First-principles data

Calculations on hexagonal Mn5Si3 (P63/mcm) with revPBE+D3 yield an energy of formation of -0.5 eV/atom. In the lab, it shows a formation enthalpy of -242 kJ/mol (298 K).
Calculations on trilithium borate (P21/c) with r2SCAN+rVV10 yield an energy of formation of -2.4 eV/atom.
With RPBE, we obtain for CeSn3 (Pm-3m) an energy of formation of -0.5 eV/atom. In the lab, it shows a formation enthalpy of -234 kJ/mol (give or take 0.021, by direct calorimetry).
Calculations on ErAu2 (I4/mmm) with MACE-MPA-0 (a learned potential that was trained on PBE), at its own relaxed structure and not DFT's yield an energy of formation of -0.9 eV/atom.
With SCAN, we obtain for LiSrAlF6 (P-31c) an energy of formation of -3.9 eV/atom.
With BEEF-vdW, we obtain for hexagonal lanthanum tribromide (P63/m) an energy of formation of -2.0 eV/atom. When it is measured, the formation enthalpy is -904.3 kJ/mol (298.15 K, quoted from Cordfunke and Konings' critical assessment).
With PBEsol, we obtain for MAX-phase CGeTi2 an energy of formation of -0.9 eV/atom.
Calculations on hexagonal cadmium(II) selenide with r2SCAN-L yield an energy of formation of -0.7 eV/atom. Experimentally, CdSe (P63mc) has a formation enthalpy of -32.6 kcal/mol (300 K).
Calculations on beta-AuTi3 (Pm-3n) with PBE+D3 yield an energy of formation of -0.4 eV/atom.
Calculations on Co2FeGa (Fm-3m) with PBEsol yield an energy of formation of -0.2 eV/atom. Measurements on it find a formation enthalpy of -103.2 kJ/mol (powder, 298 K, high-temperature direct synthesis calorimetry).
With RPBE, we obtain for rutile-type osmium(IV) oxide an energy of formation of -0.7 eV/atom. When it is measured, the formation enthalpy is -294.7 kJ/mol (298 K, Kubaschewski thermochemical tables).
With optB86b-vdW, we obtain for SSeZr (P3m1) an energy of formation of -1.5 eV/atom.
Calculations on C15 Pt2Tm with r2SCAN+D3 yield an energy of formation of -1.2 eV/atom.
Calculations on Ba2CuO6Te (C2/m) with PBE0 yield an energy of formation of -1.9 eV/atom.
With r2SCAN+D4, we obtain for CsLu7Se11 (Cmce) an energy of formation of -2.1 eV/atom.
Calculations on alpha-niobium hemicarbide (Pnma) with PBEsol yield an energy of formation of -0.6 eV/atom. Measurements on Nb2C (phase not stated) find a formation enthalpy of -190 kJ/mol (298 K).